Task: estimate the r2SCAN meta-GGA result for B2Co2Mg (I4/mmm, No. 139).
Answer: electrical resistivity due to phonon scattering at 300 K in the direction of highest conductivity, calculated with r²SCAN 8.72 uOhm cm, r2SCAN electrical resistivity anisotropy ratio (max/min) 2.58, phonon contribution to the electrical resistivity at 77 K (Ziman formula) 0.68 uOhm cm, temperature coefficient of the phonon-limited resistivity at 300 K in r2SCAN 0.472 % per K, electron transport lifetime τtr at 300 K (Drude model, r2SCAN) 41.7 fs and unscreened plasma frequency ωp from the r²SCAN functional 3.27 eV

Task: estimate the r2SCAN meta-GGA result for Te4Y3Zr (Pm-3m, No. 221).
Answer: net magnetization 0.00 μB per atom

Task: estimate the r²SCAN+rVV10 result for YRh3Ga2 (Imma).
Answer: current spin polarisation (positive for majority spin) 0.0 %, rms Fermi velocity 5.26 10⁵ m/s, lowest Drude plasma frequency in any crystal direction 2.61 eV, ρ × λ 14.0 10⁻¹⁶ Ω m², resistivity times electron mean free path along the axis where the product is smallest 6.7 10⁻¹⁶ Ω m² and ρ0λ along the worst transport axis 31.6 10⁻¹⁶ Ω m²

Task: estimate the r2SCAN meta-GGA result for GaNbO4 (C2/m, No. 12).
Answer: volume per atom 12.4 Å^3/atom
In the lab, GaNbO4 (C2) shows a volume of 12.59 Å³/atom (diffraction).

Q: What does r²SCAN+rVV10 give for Ba2ClLaN2 (Pc, No. 7) (remark: without LO-TO splitting)?
A: The ω_max(Γ) is 471 cm⁻¹.

Task: estimate the r2SCAN meta-GGA result for ZrNbS4 (P2/m).
Answer: calculated bandgap 0.00 eV

Q: What does linear response in PBEsol give for IrPSr (P213, No. 198)?
A: The electron-phonon coupling constant is 0.25.

Task: estimate the HSE06 hybrid DFT result for O6SrTa2 (P-31m, No. 162).
Answer: calculated bandgap 6.06 eV
In the lab, O6SrTa2 (orthorhombic, Pnma) shows a band gap of 4.4 eV.